HSE06 predicts that Mn4N (space group Pm-3m) (+0.8% uniaxial strain along [111]) (remark: doubtful) has a volume of 13.6 Å³/atom. Measurements on unstrained Mn4N (Pm-3m) find a volume of 11.57 Å³/atom (diffraction). TM gives Co3Ni2Pt (space group P2/m, monoclinic) a net moment of 1.18 μB/atom.